YGaAl2O6 (R32) by LDA -> theoretical smallest direct gap 2.708 eV
ZrSnO4 (C2) by HSE03 -> theoretical smallest direct gap 4.041 eV
MgVAsO6 (Cm) by HSE06 -> theoretical smallest direct gap 3.896 eV
K2PtC2 (P-3m1) by HSE06@PBE -> theoretical smallest direct gap 1.704 eV
TiGe2O6 (C222) by PBE0 -> theoretical smallest direct gap 6.744 eV
BeZnSeTe (P3m1), +1.5% biaxial strain in the (0001) plane by HSE06@PBE -> theoretical smallest direct gap 2.107 eV
zinc-blende CdS (F-43m), +2% uniaxial strain along [001] by r²SCAN -> theoretical smallest direct gap 1.479 eV; vs experiment: unstrained CdS (hawleyite, F-43m): band gap = 2.33 eV (direct)
ordered W0.5Mo0.5Se0.5STe0.5, sheet, +1.6% uniaxial strain along a shortest lattice vector, other dimensions held by GGA-PBEsol -> theoretical smallest direct gap 1.593 eV
MgZnO2 (R3m), at 8 GPa by HSE06@PBE -> theoretical smallest direct gap 3.651 eV; vs experiment: MgZnO2 (alloy, P63mc): band gap = 4.5 eV (film)
Ba2CaTi3O9 (Cmmm) by GGA-PBEsol -> theoretical smallest direct gap 1.944 eV
ordered ZnS0.625Se0.375 (P3m1), +2% uniaxial strain along [1-100] by r²SCAN -> theoretical smallest direct gap 1.950 eV
ordered Zr0.25Ti0.75O2 (P-4m2), at 16 GPa by GFN1-xTB (tight binding) -> theoretical smallest direct gap 1.511 eV
CaZrO3 (P4mm) by HSE06@PBE -> theoretical smallest direct gap 5.649 eV
InSbSe2Te (R3m) by GGA-PBE (remark: doubtful: the gap is so narrow that the bands may be crossed or inverted) -> theoretical smallest direct gap 0.273 eV
HfSnO4 (Cmmm), +3% uniaxial strain along [100] by GW (G₀W₀@PBE) -> theoretical smallest direct gap 3.453 eV
altaite (lead(II) telluride), +2.4% uniaxial strain along [001] by PBE0 -> theoretical smallest direct gap 1.719 eV; vs experiment: unstrained PbTe (rocksalt, Fm-3m): smallest direct gap = 0.32 eV (300 K)